At the r²SCAN level, Sn₄V (I4̄2m, No. 121) shows a calculated band gap of 0.00 eV. At the SevenNet-l3i5 (machine-learned potential) level, K2TaCl6 (Fm-3m) shows an average volume per atom of 29.5 A^3/atom. As measured, it has a volume of 27.72 Å³/atom (293 K, diffraction). At the r²SCAN level, V₂Bi₃ScO₉ (C2/m, No. 12) shows a D(E) averaged from about 0.4 eV below to about 0.4 eV above EF of 0.340 states/eV per atom, a degree of spin polarisation around EF of 62.23 % and a highest spin moment of any atom of 1.243 μ_B. According to optB88-vdW, RuMo₅Ge₂ (P4̄m2, No. 115) has a D(E) averaged from about 0.2 eV below to about 0.2 eV above EF of 0.708 states/eV per atom. At the r²SCAN level, PdPtIr₂ (P4/mmm, No. 123) (lattice parameters set to Ir₂PtNi values) shows a D(E) averaged from about 0.2 eV below to about 0.2 eV above EF of 0.990 states/eV per atom and an avg. Fermi velocity vF of 4.584 10⁵ m/s. At the GGA-PBEsol level, Mg₃AuRh₄ (I4₁/amd, No. 141) (at a pressure of 2.5 GPa) shows a calculated band gap of 0.00 eV. At the HSE06+BSE level, C₄H₁₂F₄O₂Se₂Sn₂ (P1̄, No. 2) (uniaxial strain ε = -2.4% along [100]) shows a binding energy E_bind of the lowest momentum-direct exciton of 1.667 eV, a photon energy of the first optically allowed exciton resonance of 3.365 eV and an index of refraction n at a wavelength of 589 nm accounting for electron-hole attraction of 1.939. According to SG4, Cu₃PtAg₄ (C2/m, No. 12) has a calculated band gap of 0.00 eV. According to r²SCAN, Ag5Te2Se (C2/c) (-1.2% biaxial strain in the (001) plane) has an average volume per atom of 25.8 A^3/atom. According to DFT-LDA, NaCl-type HgS has a bulk modulus B of 92 GPa. When HgS (cinnabar, P3121) is measured, the bulk modulus is 19.4 GPa (powder, compressibility data). At the SevenNet-0 (machine-learned potential) level, PbPt₇ (Fm3̄m, No. 225) (-2% biaxial strain parallel to (110)) shows a strain energy of 6.665 meV atom⁻¹ and an average of the two in-plane principal stresses (tension taken as positive) of -3.420 GPa. According to HSE, InScNa₂Cl₆ (R3, No. 146) has a calculated band gap of 3.65 eV. At the MS-PBEl level, Ta4AuC2P (P-6m2) shows a D(E) averaged from about 0.2 eV below to about 0.2 eV above EF of 0.378 states/eV per atom. According to r²SCAN, Al₃Ga₂InAs₆ (P3m1, No. 156) has a formation energy per atom of -0.51 eV per atom. At the DFT-LDA level, SrSbAsO₆ (P3̄1m, No. 162) (remark: doubtful: it includes the strain energy of another functional's geometry) shows a formation energy per atom of -2.00 eV per atom. At the optB88-vdW level, Cu₃Au₄ (I4/mmm, No. 139) shows an average volume per atom of 15.6 A^3/atom. At the SevenNet-l3i5 (machine-learned potential) level, Co2Zn2Ni3 (R3m) shows an elastic tensor component C44 of 28.43 GPa, a Voigt-Reuss-Hill Poisson ratio ν_VRH of 0.360, a speed of sound (longitudinal, polycrystalline) of 4.941 km s⁻¹, a transverse sound velocity vt of the polycrystalline aggregate of 2.308 km s⁻¹ and a Debye temperature (elastic) of 340.9 K. According to GGA-PBEsol, CoPO (P2₁3, No. 198) has a lowest zone-center optical phonon frequency (negative if imaginary) of 198.2 1/cm, a relative permittivity εr (electronic contribution, averaged over directions) of 15.39, a zero-frequency electronic refractive index (directional average) of 3.923 and an extraordinary minus ordinary refractive index of 0.000. At the DFT-LDA level, Ta4AlGe (I422) shows a D(E) averaged from about 0.2 eV below to about 0.2 eV above EF of 0.602 states/eV per atom. At the GW (G0W0 from PBEsol) level, C₄H₉NO₂Te (P1̄, No. 2) shows a calculated direct band gap of 5.123 eV. At the DFT-LDA level, GaKTe₂ (Cccm, No. 66) shows a CBM effective mass of 0.98 mₑ. At the r²SCAN level, CuInGeS₃ (Ama2, No. 40) shows a calculated direct band gap of 0.989 eV. According to HSE, Zn₄BeMgS₆ (Cm, No. 8) (+2% [100] uniaxial strain, lateral dimensions fixed) has a calculated band gap of 3.74 eV. At the GGA-PBEsol level, Pb2CdSn3S6 (C2/m) shows an average volume per atom of 24.0 A^3/atom.